revPBE+D3 gives geikielite (MgTiO3) (space group R-3) a G_iso of 89.2 GPa, a polycrystalline elastic modulus E of 228 GPa, a ν (polycrystalline) of 0.276, a C11 of 324 GPa, a C12 of 139 GPa and a C13 of 88.8 GPa. HSEsol predicts that rhombohedral lanthanum aluminium oxide has a G_iso of 107 GPa, a polycrystalline elastic modulus E of 275 GPa, a ν (polycrystalline) of 0.283, a C11 of 358 GPa, a C12 of 156 GPa and a C13 of 112 GPa. In the lab, LaAlO3 (R-3c) shows a C11 of 337 GPa (Brillouin scattering and ultrasound), a C12 of 151 GPa (Brillouin scattering and ultrasound) and a C13 of 93 GPa (Brillouin scattering and ultrasound). revTPSS gives rhombohedral bismuth iron oxide (space group R3c) a G_iso of 43.1 GPa, a polycrystalline elastic modulus E of 115 GPa, a ν (polycrystalline) of 0.337, a C11 of 226 GPa, a C12 of 133 GPa and a C13 of 62.4 GPa. Measurements on BiFeO3 (R3c) find a C11 of 215 GPa (by acoustic pump-probe spectroscopy, on a single crystal). DFT-LDA predicts that FeGe(OH)₆ (space group P1) has a G_iso of 63.4 GPa, a polycrystalline elastic modulus E of 160 GPa and a ν (polycrystalline) of 0.265. DFT-LDA predicts that dolomite calcium magnesium dicarbonate has a G_iso of 48.9 GPa, a polycrystalline elastic modulus E of 128 GPa, a ν (polycrystalline) of 0.303, a C11 of 226 GPa, a C12 of 81.2 GPa and a C13 of 71.9 GPa. In experiments on CaMg(CO3)2 (R-3), the shear modulus is 45 GPa (dolomite, isotropic polycrystalline average), the Young's modulus is 116.6 GPa (dolomite), the Poisson's ratio is 0.292 (trigonal, 298 K, Hill average from measured single-crystal stiffnesses, ultrasonic pulse), the C11 is 205 GPa (dolomite), the C12 is 71 GPa (dolomite, 298 K) and the C13 is 57.4 GPa (dolomite, 298 K). HSE06+D3 gives pyrite FeS2 (space group Pa-3) a G_iso of 154 GPa, a polycrystalline elastic modulus E of 344 GPa, a ν (polycrystalline) of 0.118, a C11 of 417 GPa, a C12 of 16.8 GPa and a C13 of 16.8 GPa. In the lab, it shows a shear modulus of 125.8 GPa (pyrite), a Young's modulus of 299.9 GPa (pyrite), a Poisson's ratio of 0.16 (295 K, Voigt-Reuss-Hill average of measured elastic constants), a C11 of 362 GPa (pyrite, single crystal) and a C12 of 31 GPa (single crystal, 300 K). GGA-PBEsol predicts that chalcopyrite ZnGeP2 (space group I-42d) has a G_iso of 51.3 GPa, a polycrystalline elastic modulus E of 128 GPa, a ν (polycrystalline) of 0.245, a C11 of 130 GPa, a C12 of 59.0 GPa and a C13 of 60.2 GPa. BLYP predicts that YCrO₄ (yttrium chromate(V)) (space group I4₁/amd) has a G_iso of 45.2 GPa, a polycrystalline elastic modulus E of 120 GPa, a ν (polycrystalline) of 0.330, a C11 of 195 GPa, a C12 of 50.0 GPa and a C13 of 80.4 GPa.